DFT results

We ran WC on silver monofluoride (space group P6₃/mmc, hexagonal) (remark: without LO-TO splitting) and found that its maximum zone-center phonon frequency (no LO-TO splitting) is 345 1/cm.

We ran r2SCAN meta-GGA on SrCaBi2O6 (space group R3) (-2.25% biaxial strain in the (10-10) plane) (remark: without LO-TO splitting) and found that its maximum zone-center phonon frequency (no LO-TO splitting) is 631 1/cm.

We ran r2SCAN meta-GGA on In3GaN2SbP (space group Cm) (remark: without LO-TO splitting) and found that its maximum zone-center phonon frequency (no LO-TO splitting) is 538 1/cm.

We ran HSE06 hybrid DFT on PdIr₂Si₂ (space group P3̄m1, trigonal) (remark: without LO-TO splitting) and found that its maximum zone-center phonon frequency (no LO-TO splitting) is 362 1/cm.

When Sr₂Ir₂AlSi (space group P4mm, tetragonal) is calculated with MACE-MPA-0 (machine-learned potential) (remark: without LO-TO splitting), the maximum zone-center phonon frequency (no LO-TO splitting) is 290 1/cm.

We ran HSE06 hybrid DFT on eta-Ti₃N₂ (at 20 GPa) (remark: without LO-TO splitting) and found that its maximum zone-center phonon frequency (no LO-TO splitting) is 642 1/cm.

When chalcopyrite CuBS₂ (-0.5% uniaxial strain along [110]) is calculated with DFT (PBEsol) (remark: without LO-TO splitting), the maximum zone-center phonon frequency (no LO-TO splitting) is 662 1/cm.

When Sc₂AlN₃ (space group I4/mmm, tetragonal) (at 4.5 GPa) is calculated with r2SCAN meta-GGA (remark: without LO-TO splitting), the maximum zone-center phonon frequency (no LO-TO splitting) is 754 1/cm.

When CdGe2SeTe2 (space group P3m1) is calculated with r2SCAN+rVV10 (remark: without LO-TO splitting), the maximum zone-center phonon frequency (no LO-TO splitting) is 177 1/cm.

When ZrNb2Mn (space group Immm) is calculated with MACE-MPA-0 (machine-learned potential) (remark: without LO-TO splitting), the maximum zone-center phonon frequency (no LO-TO splitting) is 209 1/cm.

We ran DFT (PBEsol) on GaBNP (space group P3m1, trigonal) (remark: without LO-TO splitting) and found that its maximum zone-center phonon frequency (no LO-TO splitting) is 884 1/cm.

We ran HSE06 hybrid DFT on Ir3Zn (space group P4/mmm) (remark: without LO-TO splitting) and found that its maximum zone-center phonon frequency (no LO-TO splitting) is 212 1/cm.

When Ti6Ga2O (space group Fm-3m) is calculated with DFT (PBEsol) (remark: without LO-TO splitting), the maximum zone-center phonon frequency (no LO-TO splitting) is 517 1/cm.

When Ba2CaLaSb2 (space group P-4m2) (on the lattice of Ba2CaScSb2) is calculated with HSE06 hybrid DFT (remark: without LO-TO splitting), the maximum zone-center phonon frequency (no LO-TO splitting) is 177 1/cm.

When PtPdNi₂Si₂ (space group P3m1, trigonal) is calculated with PET-OMat-S (machine-learned potential) (remark: without LO-TO splitting), the maximum zone-center phonon frequency (no LO-TO splitting) is 361 1/cm.

When Mg2PtO4 (space group Pbam) is calculated with DFT (PBEsol) (remark: without LO-TO splitting), the maximum zone-center phonon frequency (no LO-TO splitting) is 631 1/cm.

We ran DFT (PBEsol) on KTlPb2Cl6 (space group R3) (+3% biaxial strain in the (10-10) plane) (remark: without LO-TO splitting) and found that its maximum zone-center phonon frequency (no LO-TO splitting) is 229 1/cm.

We ran PET-OMAD-S (machine-learned potential) on ordered In₀.₇₅Ga₀.₂₅As₀.₅Sb₀.₅ (space group Pmm2, orthorhombic) (remark: without LO-TO splitting) and found that its maximum zone-center phonon frequency (no LO-TO splitting) is 219 1/cm.

When SC16 gallium(III) arsenide is calculated with GFN1-xTB (tight binding) (remark: without LO-TO splitting), the maximum zone-center phonon frequency (no LO-TO splitting) is 230 1/cm. In experiments on GaAs (F-43m), the highest zone-centre phonon is 269.1 cm⁻¹ (polycrystal, 295 K, micro-Raman).

We ran r2SCAN meta-GGA on BaRh₂GaAs (space group I4mm, tetragonal) (+1% biaxial strain in the (100) plane, other dimensions held) (remark: without LO-TO splitting) and found that its maximum zone-center phonon frequency (no LO-TO splitting) is 257 1/cm.

We ran DFT (PBEsol) on Nb2SiC (space group P63/mmc) (remark: without LO-TO splitting) and found that its maximum zone-center phonon frequency (no LO-TO splitting) is 620 1/cm.

We ran DFT-LDA on La₃AlS (space group Pm3̄m, cubic) (remark: without LO-TO splitting) and found that its maximum zone-center phonon frequency (no LO-TO splitting) is 382 1/cm.

When 1T-NiTe2 (space group P-3m1) is calculated with DFT-LDA (remark: without LO-TO splitting), the maximum zone-center phonon frequency (no LO-TO splitting) is 229 1/cm.

When zinc-blende boron nitride (+2% uniaxial strain along [001], other dimensions held) is calculated with r2SCAN+D3(BJ) (remark: without LO-TO splitting), the maximum zone-center phonon frequency (no LO-TO splitting) is 1031 1/cm. Measurements on unstrained BN (zinc blende (cubic), F-43m) find a highest zone-centre phonon of 1056 cm⁻¹ (Raman scattering).